Simulation summary

| compound | symmetry | system | method | remark | work function φ [eV] | measured |
|---|---|---|---|---|---|---|
| (100)-oriented Nb₂MoN₃ surface | No. 63 | 4.4 Å film | LDA | - | 4.23 | - |
| (10-11)-oriented hcp Fe surface | No. 194 | 11.2 Å film | PBEsol | doubtful | 5.11 | Fe (phase not stated): work function = 4.68 eV (one particular crystal face) |
| hcp Ru | P63/mmc | (10-10) surface, 7.1 Å film | PBE | - | 4.81 | work function = 4.6 eV (single crystal, (10-10) face, recommended from several methods) |
| (110)-oriented LiAg₂Cd surface | No. 225 | 6.9 Å film | r2SCAN | - | 3.95 | - |
| Ni4As3Bi | Imm2 | (100) surface, 5.5 Å film | PBEsol | - | 4.62 | - |
| (010)-oriented ZrTiNbN₃ surface | No. 44 | 6.6 Å film | r2SCAN | - | 2.53 | - |
| (001)-oriented W₃Mo₄ surface | No. 12 | 5.2 Å film | PBE | - | 3.72 | - |
| monoclinic CuF2 | P21/c | (001) surface, 11.7 Å film | r2SCAN | - | 7.53 | - |
| (11-20)-oriented LiCdO₂ surface | No. 166 | 9.6 Å film | vdW-DF-C09 | - | 5.42 | - |
| RuIrGaAl | P4mm | (110) surface, 6.3 Å film | MS2 | - | 4.89 | - |
| (010)-oriented ordered Hf₀.₅Zr₀.₅N surface | No. 12 | 7.9 Å film | PBE | - | 3.86 | - |
| (110)-oriented CoNiSi₂ surface | No. 25 | 8.7 Å film | PBE | - | 4.88 | - |
| 1T-TiTe₂ | No. 164 | 2D sheet, 5 layers | PBE+D3(BJ) | - | 4.82 | TiTe2 (1T-CdI2 type, P-3m1): work function = 5.5 eV ((001) face, very-low-energy electron diffraction) |
| hexagonal graphite (C) | - | 2D sheet, 3 layers | MS2 | - | 4.07 | C (graphene monolayer, P63/mmc): work function = 4.63 eV (monolayer, ultraviolet photoelectron spectroscopy) |
| (110)-oriented PdSe₂ surface | No. 205 | 6.6 Å film | PBE | - | 4.97 | PdSe2 (puckered pentagonal layered, Pbca): work function = 4.88 eV (film, 20 layers, Kelvin probe force microscopy) |
| HfSeTe | No. 156 | 2D sheet, 3 layers | PBEsol | doubtful | 4.93 | - |
| TiSi | - | (100) film, about 7 Å thick, with Zr for the outermost Ti | LDA | - | 3.79 | - |
| (010)-oriented LiZrNbCu surface | No. 25 | 15.2 Å film | LDA | - | 3.69 | - |
| NbWTe₄ | No. 8 | 2D sheet, 1 layer | PBE+D3(BJ) | - | 4.89 | - |
| (001)-oriented beta-SbO₂ surface | No. 15 | 9.1 Å film | r2SCAN | - | 5.37 | - |
| NiAl | - | (110) slab, about 12 Å thick, with Si for the outermost Al | PBEsol | - | 5.00 | - |
| (100)-oriented rutile MoO₂ surface | - | 4.7 Å film | PBE | - | 4.41 | MoO2 (P21/c): work function = 5.9 eV (photoemission spectroscopy) |
| RhCo | Pmmn | (100) surface, 6.5 Å film | r2SCAN | doubtful | 4.41 | - |
| (10-10)-oriented NbTiN₂ surface | No. 164 | 7.6 Å film | r2SCAN | - | 3.97 | - |